{"compound": "diamond-cubic Ge", "space_group": "Fd-3m", "system": "(111) surface, 9.9 Å film, hydrogen-capped", "method": "PBEsol", "computed energy gap [eV]": 0.45}
{"compound": "sodium iron arsenide (NaFeAs)", "space_group": "P4/nmm, #129", "method": "LDA", "remark": "doubtful", "electronic DOS in a window of about ±0.4 eV centered on the Fermi energy [states/eV per atom]": 0.621}
{"compound": "VCrBr6", "system": "free-standing 2D crystal", "method": "PBEsol", "remark": "doubtful: it includes the strain energy of another functional's geometry", "mixing energy relative to isostructural CrBr3 and VBr3 sheets [meV/atom]": 10.54}
{"compound": "TiNbN2", "space_group": "I41/amd, #141", "method": "PET-OMat-S (machine-learned potential)", "volume [Å^3/atom]": 10.4}
{"compound": "lead bromide (PbBr2)", "space_group": "Cmce, #64", "system": "free-standing 2D crystal, 2 layers", "method": "HSE06@PBE", "valence band maximum below the vacuum level [eV]": 7.45}
{"compound": "MnB2", "space_group": "P6/mmm", "system": "neutral B interstitial, 24-atom cell, B-rich", "method": "LDA", "remark": "doubtful: it includes the strain energy of another functional's geometry", "formation energy E_f [eV]": 3.36}
{"compound": "TaNb2N3", "space_group": "P-62m, #189", "system": "(10-10) facet, 4.5 Å film", "method": "r²SCAN+rVV10", "work function φ [eV]": 4.25}
{"compound": "Ag2Cr3SeS5Te", "space_group": "P3, #143", "method": "rev-vdW-DF2", "electronic DOS in a window of about ±0.4 eV centered on the Fermi energy [states/eV per atom]": 0.439, "electron spin polarization in an energy window around EF [%]": 70.67, "highest spin magnetic moment among all atomic sites [μB]": 0.731}
{"compound": "TaSi3C4", "space_group": "P3m1, #156", "system": "point defect C_{Si}^0 (site 1 of 3), 32-atom cell", "method": "PBE", "electronic DOS in a window of about ±0.4 eV centered on the Fermi energy [states/eV per atom]": 0.226}
{"compound": "Li2Na5AgO4", "space_group": "C2/m, #12", "method": "PBE", "electron effective mass m* [m_0]": 0.65}
{"compound": "ordered In0.8Al0.1Ga0.1P0.2As0.8", "space_group": "Pm, #6", "method": "PBE", "density ρ [g/cm³]": 5.003, "average nearest-neighbor distance ⟨dNN⟩ [Å]": 2.591, "a [Å]": 7.397, "unit cell dimension b [Å]": 4.298, "c-axis lattice parameter [Å]": 17.67, "β (conventional cell) [degrees]": 97.88}
{"compound": "2H-AuAlO2", "space_group": "P63/mmc", "system": "(11-20) surface, 7.3 Å film", "method": "HSE06@PBE", "valence band maximum below the vacuum level [eV]": 5.27}
{"compound": "ordered Mg0.6Zn0.1Cd0.3O", "space_group": "Pm, #6", "method": "HSE06", "computed energy gap [eV]": 3.29}
{"compound": "CaZn5B2N6", "space_group": "I4/mmm", "method": "MACE-MPA-0 (machine-learned potential)", "ΔHf [eV/atom]": -0.14}
{"compound": "Sn9Pb3O16", "space_group": "C222, #21", "method": "r2SCAN", "ΔHf [eV/atom]": -1.28}
{"compound": "Na8Se3S", "space_group": "Pm-3m", "method": "PBEsol", "volume [Å^3/atom]": 25.0}
{"compound": "molybdomenite (lead selenite)", "system": "(001) facet, 12.8 Å film", "expt.": "bulk PbSeO3 (P21/m): band gap = 3.17 eV", "method": "r2SCAN", "computed direct band gap [eV]": 3.857}
{"compound": "In3Se2S", "space_group": "Cm, #8", "method": "PBE+D3(BJ)", "computed energy gap [eV]": 0.48}
{"compound": "ScVGe2", "space_group": "Pmn21, #31", "system": "(100) facet, 3.7 Å film", "method": "TPSS", "work function φ [eV]": 4.11}
{"compound": "α-alumina", "system": "point defect O_{i}^0, 40-atom cell", "expt.": "undoped Al2O3 (R-3c): band gap = 9.0 eV", "method": "PBE0@PBE", "computed largest gap near EF [eV]": 8.017, "computed energy gap between occupied and unoccupied states [eV]": 8.017}
{"compound": "red mercuric iodide", "system": "free-standing 2D crystal, 2 layers", "method": "HSE06@PBE", "conduction band minimum below the vacuum level [eV]": 4.17}
{"compound": "Ga3AsP2", "space_group": "P21, #4", "system": "point defect Sn_{Ga} (site 2 of 3), 1 in 12", "method": "rSCAN", "remark": "doubtful: it includes the strain energy of another functional's geometry", "substitution energy E_sub [eV]": 1.79}
{"compound": "trinickel tetrasulfide (Ni3S4)", "space_group": "I41/amd, #141", "system": "point defect Mg_{Ni} (6-fold site), 1 in 12", "method": "PBEsol", "a [Å]": 6.640, "c-axis lattice parameter [Å]": 9.375, "⟨dNN⟩ (dopant site, 6-fold coordination) [Å]": 2.424, "change in average atomic volume [%]": 2.565}
{"compound": "hexagonal germanium dioxide", "system": "(0001) facet, 9.5 Å film", "method": "PBEsol", "γ_surf [J/m2]": 0.65}
{"compound": "In4HfGeSi2O14", "space_group": "Cm", "method": "optB88-vdW", "electron effective mass m* [m_0]": 0.34}
{"compound": "ordered Ge0.5Si0.5O2", "space_group": "C2221, #20", "system": "(110) facet, 10.0 Å film", "method": "PBEsol", "valence band maximum below the vacuum level [eV]": 8.08}
{"compound": "Ta2WRu", "space_group": "P4/mmm, #123", "system": "point defect Hf_{Ta}, 1 in 16", "method": "r2SCAN", "electronic DOS in a window of about ±0.4 eV centered on the Fermi energy [states/eV per atom]": 0.454}
{"compound": "ordered Sn0.375Ge0.625S0.375Se0.625", "space_group": "Pm, #6", "method": "HSE06@PBE", "computed direct band gap [eV]": 1.098}
{"compound": "InAl2AsSb2", "space_group": "I-4m2", "system": "neutral In interstitial, 30-atom cell, from the pure elements", "method": "WC", "remark": "doubtful: it includes the strain energy of another functional's geometry", "formation energy E_f [eV]": 2.41}
{"compound": "calcium chloride (CaCl2)", "space_group": "Fm-3m, #225", "system": "point defect Te_{Cl}, 1 in 32", "method": "PBEsol", "total magnetization of the cell [μB]": 0.996, "highest spin magnetic moment among all atomic sites [μB]": 0.362}
{"compound": "Ca6AuMg", "space_group": "C2/m, #12", "system": "(100) facet, 11.8 Å film", "method": "SevenNet-l3i5 (machine-learned potential)", "γ_surf [J/m2]": 0.17}
{"compound": "Pd3P", "space_group": "Pnma, #62", "system": "point defect As_{P}, 1 in 8", "method": "PBEsol", "electronic DOS in a window of about ±0.4 eV centered on the Fermi energy [states/eV per atom]": 0.380}